HfWO4 (P4/nmm) | r²SCAN | N(E) within ~0.4 eV of EF 0.685 states/eV per atom
MnGa (I-4m2) | r²SCAN (remark: not the ground state) | N(E) within ~0.4 eV of EF 0.541 states/eV per atom | max. atomic spin moment ms 3.243 μ_B
Ti3Co3IrAl (C222_1) | LDA | N(E) within ~0.4 eV of EF 1.029 states/eV per atom
NbNi3 (R-3m) | r²SCAN | N(E) within ~0.4 eV of EF 0.785 states/eV per atom | ΔE (vs. P21/m phase) 41.36 meV atom⁻¹
FeNi2B (Pnma), +0.5% equibiaxial strain in (001) | LDA | N(E) within ~0.4 eV of EF 0.812 states/eV per atom | electron spin polarization in an energy window around EF -47.97 % | max. atomic spin moment ms 2.227 μ_B
Pb2YFe3O8 (P4/mmm) | r²SCAN | N(E) within ~0.4 eV of EF 0.194 states/eV per atom | electron spin polarization in an energy window around EF -51.18 % | max. atomic spin moment ms 4.071 μ_B
Sn2GePb5 (Imm2) | r2SCAN+SOC | N(E) within ~0.4 eV of EF 0.172 states/eV per atom
NaCa3Ta4N8 (R-3m) | WC | N(E) within ~0.4 eV of EF 0.300 states/eV per atom
tetragonal Mo5Si3 (I4/mcm), +1.5% uniaxial strain along [110], other dimensions held | GGA-PBEsol | N(E) within ~0.4 eV of EF 0.662 states/eV per atom | elastic strain energy 4.250 meV atom⁻¹ | uniaxial stress σ (positive in tension) 6.568 GPa
ordered WTiS2.5Se1.5 (P3m1) | rev-vdW-DF2 | N(E) within ~0.4 eV of EF 0.400 states/eV per atom
FeCo4Ni8 (C2/m), at a pressure of 4 GPa | HSE12 | N(E) within ~0.4 eV of EF 0.285 states/eV per atom | electron spin polarization in an energy window around EF -32.91 % | max. atomic spin moment ms 3.373 μ_B
WV2O6 (P42/mnm), +1.5% uniaxial strain along [100] | r2SCAN+D3(BJ) | N(E) within ~0.4 eV of EF 0.366 states/eV per atom | electron spin polarization in an energy window around EF 99.23 % | max. atomic spin moment ms 1.567 μ_B [experiment: unstrained WV2O6 (P42/mnm): ordered moment 0.9 μB (for V, neutron powder diffraction)]
CaPd6Bi (Amm2) | GGA-PBEsol | N(E) within ~0.4 eV of EF 0.533 states/eV per atom | total energy with respect to the P4/mmm-ordered phase -2.960 meV atom⁻¹
Si5Se5S (Cm), lattice fixed to that of Ge5Se5S | r²SCAN (remark: doubtful: it relaxed to a cell whose proportions differ from the given one's by over 8%) | N(E) within ~0.4 eV of EF 0.269 states/eV per atom
Ru6Pt6CuNi3 (Fmm2) | BEEF-vdW | N(E) within ~0.4 eV of EF 1.362 states/eV per atom
Co2PdFe9 (P4/mmm) | AM05 | N(E) within ~0.4 eV of EF 0.798 states/eV per atom | electron spin polarization in an energy window around EF -29.19 % | max. atomic spin moment ms 2.662 μ_B
Ti2Ta2CoAl7 (Imm2), -0.5% equibiaxial strain in (001) | GGA-PBEsol | N(E) within ~0.4 eV of EF 0.590 states/eV per atom | electron spin polarization in an energy window around EF -1.98 % | max. atomic spin moment ms 0.447 μ_B | elastic strain energy 0.608 meV atom⁻¹ | mean biaxial stress (tension positive) -1.235 GPa
ZrTi2PdNi3P4 (Pm), +3% biaxial strain in the (001) plane, other dimensions held | r²SCAN | N(E) within ~0.4 eV of EF 0.423 states/eV per atom | mean biaxial stress (tension positive) 9.325 GPa
GePb8C3 (P3m1), +1% equibiaxial strain in (0001) | r2SCAN+rVV10 | N(E) within ~0.4 eV of EF 0.400 states/eV per atom | elastic strain energy 1.336 meV atom⁻¹ | mean biaxial stress (tension positive) 1.037 GPa
W2Ir4CuNi (P4/nmm), -1.5% equibiaxial strain in (001) | GGA-PBEsol | N(E) within ~0.4 eV of EF 0.681 states/eV per atom | elastic strain energy 8.071 meV atom⁻¹ | mean biaxial stress (tension positive) -6.476 GPa
CeFe2Zn3 (P6/mmm) | GGA-PBEsol (remark: doubtful) | N(E) within ~0.4 eV of EF 1.542 states/eV per atom | max. atomic spin moment ms 2.061 μ_B
K2CoTe2 (Ibam), without spin polarization | optB88-vdW (remark: doubtful: the average over energy may be far from the value at the Fermi level itself, and can even change the other way) | N(E) within ~0.4 eV of EF 0.984 states/eV per atom
Y6In3O2 (I4/mmm), +2.4% equibiaxial strain in (001) | HSE | N(E) within ~0.4 eV of EF 0.329 states/eV per atom | elastic strain energy 9.150 meV atom⁻¹ | mean biaxial stress (tension positive) 2.798 GPa
Pb7SiC4 (P3m1), at a pressure of 2 GPa | r2SCAN+rVV10 | N(E) within ~0.4 eV of EF 0.291 states/eV per atom